Task: estimate the DFT (r2SCAN) result for BiAsO4 (I41/amd) (temperature: 300).
Answer: r2SCAN BTE lattice thermal conductivity along c at 300 K 4.27 W/m·K

Q: What does DFT (r2SCAN) give for BeSi2CN2 (No. 119) (temperature: 300, grain: 20)?
A: The r2SCAN BTE lattice thermal conductivity along c at 300 K is 118.12 W/m·K.

Q: What does DFT (r2SCAN) give for AlBe2F7 (No. 149) (temperature: 300, grain: 20)?
A: The r2SCAN BTE lattice thermal conductivity along c at 300 K is 9.22 W/m·K.

Task: estimate the DFT (r2SCAN) result for Ra7ThB6O18 (No. 148) (temperature: 300).
Answer: r2SCAN BTE lattice thermal conductivity along c at 300 K 0.77 W/m·K

Task: estimate the DFT (r2SCAN) result for Bi2SnZnCs4Te2 (No. 49) (temperature: 300).
Answer: r2SCAN BTE lattice thermal conductivity along c at 300 K 0.67 W/m·K

Task: estimate the r2SCAN+rVV10 result for chalcopyrite BeGeP2 (temperature: 300, grain: 20).
Answer: r2SCAN BTE lattice thermal conductivity along c at 300 K 69.09 W/m·K

Task: estimate the r2SCAN+rVV10 result for ScBr2Cl (No. 12) (temperature: 300).
Answer: r2SCAN BTE lattice thermal conductivity along c at 300 K 3.13 W/m·K

Q: What does DFT (r2SCAN) give for zircon-type HfSiO4 (temperature: 300)?
A: The r2SCAN BTE lattice thermal conductivity along c at 300 K is 22.22 W/m·K and the lattice heat conductivity over linear thermal expansivity (λ_lat/α) at 300 K with the r2SCAN functional is 7.23 MW/m.
Measurements on HfSiO4 (I41/amd) find a thermal conductivity of 13.3 W/(m K) (polycrystal, 97.6% dense, 303 K, laser flash and hot disk).

Task: estimate the DFT (r2SCAN) result for K2SiN2 (No. 72) (temperature: 300).
Answer: r2SCAN BTE lattice thermal conductivity along c at 300 K 18.02 W/m·K

Q: What does DFT (r2SCAN) give for Cs4Mg3Br4Cl6 (Cmce) (temperature: 300)?
A: The r2SCAN BTE lattice thermal conductivity along c at 300 K is 0.40 W/m·K.

Task: estimate the r2SCAN+rVV10 result for GeSiTe3 (No. 148) (temperature: 300).
Answer: r2SCAN BTE lattice thermal conductivity along c at 300 K 0.46 W/m·K

Task: estimate the DFT (r2SCAN) result for ZrWRe2N6 (Cmcm) (temperature: 300).
Answer: r2SCAN BTE lattice thermal conductivity along c at 300 K 10.46 W/m·K